First-principles data

B1 Ca3 N3 in P4/mmm, -2.4% (001) biaxial strain | DFT-PBEsol (remark: without LO-TO splitting) | highest-frequency Γ mode without LO–TO splitting 1715 cm^-1
Ta1 V1 W2 in P4/mmm | MACE-MPA-0 (machine-learned potential) (remark: without LO-TO splitting) | highest-frequency Γ mode without LO–TO splitting 237 cm^-1
indium(I) bromide in Cmcm | DFT-PBEsol (remark: without LO-TO splitting) | highest-frequency Γ mode without LO–TO splitting 100 cm^-1
sphalerite (zinc sulfide), -0.5% strain applied along the [111] axis | DFT-PBEsol (remark: without LO-TO splitting) | highest-frequency Γ mode without LO–TO splitting 282 cm^-1 [experiment: unstrained ZnS (F-43m): highest zone-centre phonon 278 cm⁻¹ (at 16 K, by Raman scattering)]
cubic barium chloride | DFT (LDA) (remark: without LO-TO splitting) | highest-frequency Γ mode without LO–TO splitting 175 cm^-1
NiSbS in P213 | PET-OMAD-S (machine-learned potential) (remark: without LO-TO splitting) | highest-frequency Γ mode without LO–TO splitting 292 cm^-1
SrMg2Si2 in P-3m1 | PET-OMAD-S (machine-learned potential) (remark: without LO-TO splitting) | highest-frequency Γ mode without LO–TO splitting 268 cm^-1
hexagonal sodium phosphide in P63/mmc, -2% (0001) biaxial strain | DFT-r2SCAN (remark: without LO-TO splitting) | highest-frequency Γ mode without LO–TO splitting 262 cm^-1
HfNbC2 in R-3m | DFT-r2SCAN (remark: without LO-TO splitting) | highest-frequency Γ mode without LO–TO splitting 699 cm^-1
titanium diphosphide in P6/mmm | DFT-PBEsol (remark: without LO-TO splitting) | highest-frequency Γ mode without LO–TO splitting 248 cm^-1
CsCl-type MgY, +2.4% strain applied along the [110] axis | MEAM (force field) (remark: without LO-TO splitting) | highest-frequency Γ mode without LO–TO splitting 163 cm^-1
CsCl-type TaMo, at the lattice parameters of WMo | DFT-r2SCAN (remark: without LO-TO splitting) | highest-frequency Γ mode without LO–TO splitting 248 cm^-1